We ran DFT (PBEsol) on CoTi (space group Pm3̄m) (remark: without LO-TO splitting) and found that its ω_max(Γ) is 235 cm⁻¹.
We ran LDA (VWN) on AuAgIn (space group R3m) (remark: doubtful) and found that its Fermi velocity averaged over the Fermi surface is 9.524 10⁵ m/s.
We ran r2SCAN meta-GGA on SrCaHfZrO6 (space group F-43m) (at 12 GPa) and found that its a-axis lattice constant is 8.056 Å, its volumetric mass density is 6.268 g/cm³, its average nearest-neighbour interatomic distance is 2.175 Å, its shortest Hf–neighbor distance in the first coordination shell is 2.004 Å, its longest Hf bond length in the first coordination shell is 2.004 Å and its volumetric strain is -5.876 %.
When CaHF (space group F4̄3m) is calculated with PBE0, the calculated lowest direct bandgap is 7.722 eV.
When SiO₂ (space group Ima2) is calculated with Tersoff (force field), the average volume per atom is 18.8 A^3/atom. Measurements on SiO2 (P3221) find a volume of 12.56 Å³/atom (diffraction).
We ran HSE06@PBE on Ba₂BiTaO₆ (space group Pmm2) (+3% [001] uniaxial strain) and found that its calculated bandgap energy is 3.05 eV. In experiments on Ba2BiTaO6 (R-3), the band gap is 3.2 eV (film, 40 nm, optical absorption).
We ran PET-OMat-S (machine-learned potential) on Cd₂AsCl (space group P3m1) (3 GPa) (remark: without LO-TO splitting) and found that its ω_max(Γ) is 211 cm⁻¹.
We ran DFT (PBEsol) on ordered Hf₀.₇₅Zr₀.₂₅S₂ (space group P4̄2m) and found that its volumetric mass density is 6.197 g/cm³, its average nearest-neighbour interatomic distance is 2.504 Å, its a-axis lattice constant is 6.155 Å, its cell length c is 6.246 Å and its d_avg (S site to first-shell neighbours) is 2.888 Å.
We ran DFT (PBE) on a sheet of ZrS2 and found that its average nearest-neighbour interatomic distance is 2.574 Å, its z_max − z_min of the atomic positions is 2.900 Å, its a-axis lattice constant is 3.683 Å and its average of the 6 shortest interatomic distances from the Zr site is 2.574 Å.
When NbZrSi₂O₈ (space group I4̄) is calculated with MACE-MPA-0 (machine-learned potential), the elastic stiffness constant C44 is 87.52 GPa.
When In₆AlSb₇ (space group Cm) (at the lattice parameters of Ga₆AlSb₇) is calculated with DFT (PBE), the CBM effective mass is 0.04 mₑ.
When 4H-Ge (under biaxial strain of -1.5% in the (0001) plane) is calculated with PBE0, the calculated bandgap energy is 1.15 eV.
We ran r2SCAN meta-GGA on Na₂FeP₂O₇ (space group P4̄2₁m) and found that its maximum atom-resolved spin moment is 3.610 μ_B.
When Ir (space group Im3̄m) is calculated with MACE-MPA-0 (machine-learned potential), the average volume per atom is 15.4 A^3/atom. In experiments on Ir (Fm-3m), the volume is 14.15 Å³/atom (diffraction).
We ran GW (G₀W₀@PBE) on Al3P2As (space group P3m1) (+0.75% uniaxial strain along [0001]) and found that its calculated lowest direct bandgap is 3.148 eV.
When FeSbAs (space group Pmn2₁) (under biaxial strain of +0.5% in the (001) plane) is calculated with DFT (PBE), the calculated bandgap energy is 0.00 eV.